Simulation summary

BaAu₂SnTe₄ in I222; hybrid DFT (HSE06); κ_lat (a axis, 300 K, HSE06 BTE) 0.53 W/mK; lattice thermal conductivity along the b axis at room temperature from the Boltzmann transport equation with HSE06 0.21 W/mK; component of the lattice thermal conductivity tensor along c at room temperature (DFT-HSE06, BTE) 0.38 W/mK; Λ at κ_cum/κL = 0.5 (HSE06 phonon BTE, 300 K) 8.3 nm; isotropic average of κl at room temperature in the absence of isotopic disorder (HSE06 Boltzmann transport calculation) 0.37 W/mK; four-phonon scattering rate normalized to the total rate for heat-carrying phonons at room temperature (BTE at the HSE06 level) 19.3 %
Si7P8 in P21/m; HSE06+D3; κ_lat (a axis, 300 K, HSE06 BTE) 2.44 W/mK; lattice thermal conductivity along the b axis at room temperature from the Boltzmann transport equation with HSE06 70.18 W/mK; component of the lattice thermal conductivity tensor along c at room temperature (DFT-HSE06, BTE) 15.17 W/mK; four-phonon scattering rate normalized to the total rate for heat-carrying phonons at room temperature (BTE at the HSE06 level) 6.0 %; largest principal value of the lattice thermal conductivity tensor at room temperature (HSE06, phonon BTE) 70.18 W/mK; Λ at κ_cum/κL = 0.5 (HSE06 phonon BTE, 300 K) 133.3 nm
NbSbO₅ in Cmcm; hybrid DFT (HSE06); κ_lat (a axis, 300 K, HSE06 BTE) 17.51 W/mK; lattice thermal conductivity along the b axis at room temperature from the Boltzmann transport equation with HSE06 10.72 W/mK; component of the lattice thermal conductivity tensor along c at room temperature (DFT-HSE06, BTE) 33.05 W/mK; Λ at κ_cum/κL = 0.5 (HSE06 phonon BTE, 300 K) 41.9 nm; isotropic average of κl at room temperature in the absence of isotopic disorder (HSE06 Boltzmann transport calculation) 20.48 W/mK; four-phonon scattering rate normalized to the total rate for heat-carrying phonons at room temperature (BTE at the HSE06 level) 8.0 %
CuMoO₄-III; hybrid DFT (HSE06) (remark: without scattering by spins); κ_lat (a axis, 300 K, HSE06 BTE) 5.25 W/mK; lattice thermal conductivity along the b axis at room temperature from the Boltzmann transport equation with HSE06 6.35 W/mK; component of the lattice thermal conductivity tensor along c at room temperature (DFT-HSE06, BTE) 4.08 W/mK; isotropic average of κl at room temperature in the absence of isotopic disorder (HSE06 Boltzmann transport calculation) 5.70 W/mK; largest principal value of the lattice thermal conductivity tensor at room temperature (HSE06, phonon BTE) 8.32 W/mK
Sr₃IrO₆ in P2₁/c; hybrid DFT (HSE06) (remark: without scattering by spins); κ_lat (a axis, 300 K, HSE06 BTE) 1.96 W/mK; lattice thermal conductivity along the b axis at room temperature from the Boltzmann transport equation with HSE06 1.76 W/mK; component of the lattice thermal conductivity tensor along c at room temperature (DFT-HSE06, BTE) 2.08 W/mK; isotropic average of κl at room temperature in the absence of isotopic disorder (HSE06 Boltzmann transport calculation) 1.95 W/mK; largest principal value of the lattice thermal conductivity tensor at room temperature (HSE06, phonon BTE) 2.13 W/mK
BaMgO₂ in P3₁21; hybrid DFT (HSE06); κ_lat (a axis, 300 K, HSE06 BTE) 3.91 W/mK; lattice thermal conductivity along the b axis at room temperature from the Boltzmann transport equation with HSE06 3.91 W/mK; component of the lattice thermal conductivity tensor along c at room temperature (DFT-HSE06, BTE) 4.03 W/mK; Λ at κ_cum/κL = 0.5 (HSE06 phonon BTE, 300 K) 65.4 nm; isotropic average of κl at room temperature in the absence of isotopic disorder (HSE06 Boltzmann transport calculation) 3.97 W/mK; four-phonon scattering rate normalized to the total rate for heat-carrying phonons at room temperature (BTE at the HSE06 level) 7.1 %
OII-HfO₂; hybrid DFT (HSE06); κ_lat (a axis, 300 K, HSE06 BTE) 7.36 W/mK; lattice thermal conductivity along the b axis at room temperature from the Boltzmann transport equation with HSE06 8.20 W/mK; component of the lattice thermal conductivity tensor along c at room temperature (DFT-HSE06, BTE) 5.73 W/mK; Λ at κ_cum/κL = 0.5 (HSE06 phonon BTE, 300 K) 9.8 nm; isotropic average of κl at room temperature in the absence of isotopic disorder (HSE06 Boltzmann transport calculation) 7.12 W/mK; four-phonon scattering rate normalized to the total rate for heat-carrying phonons at room temperature (BTE at the HSE06 level) 9.4 % [experimental value: HfO2 (phase not stated): thermal conductivity 1.73 W/(m K) (ceramic), thermal conductivity 1.7 W/(m K) (298 K, typical insulator ceramic, specific gravity 9.0)]
Na₃Au₅S₄ in R3̄m; hybrid DFT (HSE06); κ_lat (a axis, 300 K, HSE06 BTE) 0.76 W/mK; lattice thermal conductivity along the b axis at room temperature from the Boltzmann transport equation with HSE06 0.76 W/mK; component of the lattice thermal conductivity tensor along c at room temperature (DFT-HSE06, BTE) 1.90 W/mK; Λ at κ_cum/κL = 0.5 (HSE06 phonon BTE, 300 K) 12.3 nm; isotropic average of κl at room temperature in the absence of isotopic disorder (HSE06 Boltzmann transport calculation) 1.14 W/mK; four-phonon scattering rate normalized to the total rate for heat-carrying phonons at room temperature (BTE at the HSE06 level) 18.0 %
stishovite (SiO₂) in P4₂/mnm; hybrid DFT (HSE06); κ_lat (a axis, 300 K, HSE06 BTE) 67.80 W/mK; lattice thermal conductivity along the b axis at room temperature from the Boltzmann transport equation with HSE06 67.80 W/mK; component of the lattice thermal conductivity tensor along c at room temperature (DFT-HSE06, BTE) 125.69 W/mK; Λ at κ_cum/κL = 0.5 (HSE06 phonon BTE, 300 K) 50.8 nm; isotropic average of κl at room temperature in the absence of isotopic disorder (HSE06 Boltzmann transport calculation) 89.03 W/mK; four-phonon scattering rate normalized to the total rate for heat-carrying phonons at room temperature (BTE at the HSE06 level) 2.1 % [experimental value: thermal conductivity 80 W/(m K) (single crystal, 295 K, time-domain thermoreflectance)]
Fe₃Al₂Si₃ in P1̄; hybrid DFT (HSE06); κ_lat (a axis, 300 K, HSE06 BTE) 13.33 W/mK; lattice thermal conductivity along the b axis at room temperature from the Boltzmann transport equation with HSE06 14.31 W/mK; component of the lattice thermal conductivity tensor along c at room temperature (DFT-HSE06, BTE) 13.39 W/mK; Λ at κ_cum/κL = 0.5 (HSE06 phonon BTE, 300 K) 56.6 nm; isotropic average of κl at room temperature in the absence of isotopic disorder (HSE06 Boltzmann transport calculation) 13.99 W/mK; four-phonon scattering rate normalized to the total rate for heat-carrying phonons at room temperature (BTE at the HSE06 level) 3.5 %
FeCrO₃ in R32; hybrid DFT (HSE06) (remark: without scattering by spins); κ_lat (a axis, 300 K, HSE06 BTE) 17.45 W/mK; lattice thermal conductivity along the b axis at room temperature from the Boltzmann transport equation with HSE06 17.45 W/mK; component of the lattice thermal conductivity tensor along c at room temperature (DFT-HSE06, BTE) 18.19 W/mK; isotropic average of κl at room temperature in the absence of isotopic disorder (HSE06 Boltzmann transport calculation) 17.77 W/mK; largest principal value of the lattice thermal conductivity tensor at room temperature (HSE06, phonon BTE) 18.19 W/mK
4H-GaN in P63mc; hybrid DFT (HSE06); κ_lat (a axis, 300 K, HSE06 BTE) 186.42 W/mK; lattice thermal conductivity along the b axis at room temperature from the Boltzmann transport equation with HSE06 186.42 W/mK; component of the lattice thermal conductivity tensor along c at room temperature (DFT-HSE06, BTE) 163.31 W/mK; Λ at κ_cum/κL = 0.5 (HSE06 phonon BTE, 300 K) 280.5 nm; isotropic average of κl at room temperature in the absence of isotopic disorder (HSE06 Boltzmann transport calculation) 246.43 W/mK; four-phonon scattering rate normalized to the total rate for heat-carrying phonons at room temperature (BTE at the HSE06 level) 5.0 % [experimental value: GaN (wurtzite, P63mc): thermal conductivity 215 W/(m K) (in the basal plane, low defect density, natural isotopes), thermal conductivity 225 W/(m K) (along c, low defect density, natural isotopes)]
Li₇NbO₆ in R3; hybrid DFT (HSE06); κ_lat (a axis, 300 K, HSE06 BTE) 3.05 W/mK; lattice thermal conductivity along the b axis at room temperature from the Boltzmann transport equation with HSE06 3.05 W/mK; component of the lattice thermal conductivity tensor along c at room temperature (DFT-HSE06, BTE) 4.22 W/mK; Λ at κ_cum/κL = 0.5 (HSE06 phonon BTE, 300 K) 16.9 nm; isotropic average of κl at room temperature in the absence of isotopic disorder (HSE06 Boltzmann transport calculation) 3.45 W/mK; four-phonon scattering rate normalized to the total rate for heat-carrying phonons at room temperature (BTE at the HSE06 level) 9.5 %
NiCo2(AsO4)2 in P21/c; hybrid DFT (HSE06) (remark: without scattering by spins); κ_lat (a axis, 300 K, HSE06 BTE) 3.70 W/mK; lattice thermal conductivity along the b axis at room temperature from the Boltzmann transport equation with HSE06 5.27 W/mK; component of the lattice thermal conductivity tensor along c at room temperature (DFT-HSE06, BTE) 3.62 W/mK; isotropic average of κl at room temperature in the absence of isotopic disorder (HSE06 Boltzmann transport calculation) 4.19 W/mK; largest principal value of the lattice thermal conductivity tensor at room temperature (HSE06, phonon BTE) 5.27 W/mK
ZnGaAlO₄ in Imma; hybrid DFT (HSE06); κ_lat (a axis, 300 K, HSE06 BTE) 23.67 W/mK; lattice thermal conductivity along the b axis at room temperature from the Boltzmann transport equation with HSE06 24.40 W/mK; component of the lattice thermal conductivity tensor along c at room temperature (DFT-HSE06, BTE) 23.00 W/mK; Λ at κ_cum/κL = 0.5 (HSE06 phonon BTE, 300 K) 129.5 nm; isotropic average of κl at room temperature in the absence of isotopic disorder (HSE06 Boltzmann transport calculation) 24.15 W/mK; four-phonon scattering rate normalized to the total rate for heat-carrying phonons at room temperature (BTE at the HSE06 level) 2.6 %
ScAlO₃ in Pna2₁; hybrid DFT (HSE06); κ_lat (a axis, 300 K, HSE06 BTE) 6.13 W/mK; lattice thermal conductivity along the b axis at room temperature from the Boltzmann transport equation with HSE06 4.13 W/mK; component of the lattice thermal conductivity tensor along c at room temperature (DFT-HSE06, BTE) 4.57 W/mK; Λ at κ_cum/κL = 0.5 (HSE06 phonon BTE, 300 K) 23.6 nm; isotropic average of κl at room temperature in the absence of isotopic disorder (HSE06 Boltzmann transport calculation) 4.97 W/mK; four-phonon scattering rate normalized to the total rate for heat-carrying phonons at room temperature (BTE at the HSE06 level) 3.9 %